First-principles data

Task: estimate the DFT-r2SCAN result for Al2ZnCu4Zr (P4/mmm, no. 123).
Answer: cell volume per atom 14.0 Å³/atom

Task: estimate the revTPSS result for Ga3InAsSb3 (P3m1, no. 156) (on the lattice of InGa3PSb3).
Answer: N(E) within ~0.2 eV of E_F 0.060 states/eV per atom

Q: What does DFT-HSE06 give for LaLi3Sb2 (P-3m1, no. 164) (on the lattice of Li3LaBi2)?
A: The computed bandgap energy is 0.51 eV.

Q: What does DFT-r2SCAN give for TaVSn2 (I4mm)?
A: The cell volume per atom is 20.8 Å³/atom.

Task: estimate the DFT-PBEsol result for Sr2Sb2O2S3 (C2/m, no. 12) (+1.2% biaxial strain in the (001) plane) (remark: doubtful).
Answer: relative permittivity ε_r (electronic contribution, averaged over directions) 9.136 and directionally averaged long-wavelength refractive index 3.023

Q: What does PET-MAD-S 1.6 (machine-learned potential) give for SrBaF2 (R-3m, no. 166) (+3% biaxial strain in the (0001) plane)?
A: The cell volume per atom is 29.7 Å³/atom.

Q: What does SevenNet-l3i5 (machine-learned potential) give for HfRbCsCl4Br2 (I-4m2, no. 119)?
A: The cell volume per atom is 35.0 Å³/atom.

Q: What does DFT-PBEsol give for CoAl7 (Fm-3m)?
A: The lowest zone-centre optic mode frequency (negative when imaginary) is 87.31 1/cm.

Task: estimate the DFT-HSE06 result for Al2GaRuSc3Ge2 (Amm2, no. 38).
Answer: computed bandgap energy 0.00 eV

Task: estimate the GFN1-xTB (tight binding) result for Al5P3As2 (Imm2, no. 44).
Answer: G_H 34.29 GPa, Young's modulus (Voigt–Reuss–Hill average) 88.23 GPa, Poisson's ratio (Hill) 0.286, empirically predicted hardness H_V 5.178 GPa, longitudinal wave velocity of the polycrystalline aggregate 6.263 km s⁻¹ and shear sound speed (polycrystalline) 3.426 km s⁻¹

Q: What does optB86b-vdW give for Pd2CaP4 (I4/mmm, no. 139)?
A: The cell volume per atom is 19.0 Å³/atom.

Task: estimate the WC result for Al3NiRhIrZr3 (P-6, no. 174).
Answer: formation energy per atom -0.83 eV atom⁻¹

Q: What does DFT-HSE06 give for Sn2RuMgO6 (C2/m, no. 12)?
A: The computed bandgap energy is 0.00 eV.

Q: What does DFT-r2SCAN give for Ni2CuPt3Nb6 (C2/m, no. 12) (at 5 GPa) (remark: without LO-TO splitting)?
A: The maximum zone-center phonon frequency (no LO-TO splitting) is 278 1/cm.

Q: What does PBEsol+SOC give for MoTi (Fd-3m, no. 227)?
A: The N(E) within ~0.2 eV of E_F is 1.541 states/eV per atom and the mean Fermi velocity ⟨v_F⟩ is 3.908 10⁵ m/s.

Task: estimate the optB88-vdW result for SnSi2CGe2 (Imm2).
Answer: formation energy per atom 0.42 eV atom⁻¹

Q: What does DFT-HSE06 give for Ni7Ge (Fm-3m, no. 225) (remark: doubtful)?
A: The cell volume per atom is 11.2 Å³/atom.

Task: estimate the DFT-r2SCAN result for La3Bi6SbAs2 (C2/m) (-0.5% biaxial strain in the (010) plane).
Answer: d_max from As to its first coordination shell 3.610 Å and ε_zz (z normal to the (010) plane) 0.318 %

Q: What does HISS give for HfCo2Si2 (I4/mmm, no. 139) (+2% biaxial strain in the (110) plane)?
A: The computed bandgap energy is 0.00 eV.

Task: estimate the DFT (LDA) result for Nb4N4S3O (P1, no. 1).
Answer: cell volume per atom 13.1 Å³/atom

Q: What does DFT-r2SCAN give for PtGdMgGe2 (I-4m2, no. 119)?
A: The cell volume per atom is 18.9 Å³/atom.

Task: estimate the MACE-MPA-0 (machine-learned potential) result for LaBaNO (R3m, no. 160) (+1.5% biaxial strain in the (10-10) plane).
Answer: cell volume per atom 20.4 Å³/atom

Task: estimate the DFT-HSE06 result for TiAuZn (P4mm).
Answer: cell volume per atom 16.2 Å³/atom

Task: estimate the SevenNet-l3i5 (machine-learned potential) result for titanite-type CaGe2O5 (C2/c).
Answer: cell volume per atom 11.9 Å³/atom
In the lab, CaGe2O5 (P1) shows a volume of 11.28 Å³/atom (diffraction).

Task: estimate the DFT-PBEsol result for Sc3ZrCu2 (P4/mmm) (+2.4% biaxial strain in the (001) plane).
Answer: lowest zone-centre optic mode frequency (negative when imaginary) 91.75 1/cm

Q: What does PBEsol+U give for ZnCdSe2 (Pmn21, no. 31)?
A: The computed bandgap energy is 0.82 eV.
Experimentally, ZnCdSe2 (alloy, F-43m) has a band gap of 2.1 eV (experimental value quoted from Adachi's 2009 compilation).

Task: estimate the DFT-HSE06 result for Au7Cu2 (P-31m, no. 162).
Answer: bulk modulus K 142 GPa

Task: estimate the DFT-r2SCAN result for Al4GaAs5 (Cm, no. 8).
Answer: computed bandgap energy 1.80 eV

Task: estimate the DFT-PBEsol result for Sc3O (P63/mcm, no. 193).
Answer: electrical resistivity at 300 K 41.0 μΩ·cm

Q: What does MACE-MPA-0 (machine-learned potential) give for Al2Ni3PdTi2 (P-4m2, no. 115) (remark: without LO-TO splitting)?
A: The maximum zone-center phonon frequency (no LO-TO splitting) is 295 1/cm.

Q: What does DFT-HSE06 give for Au4Nb (I4/m, no. 87) (-2.4% uniaxial strain along [001])?
A: The cell volume per atom is 17.2 Å³/atom.

Task: estimate the DFT-PBEsol result for LuInNb2O8 (Cm).
Answer: lowest zone-centre optic mode frequency (negative when imaginary) 61.65 1/cm, relative permittivity ε_r (electronic contribution, averaged over directions) 4.495 and directionally averaged long-wavelength refractive index 2.120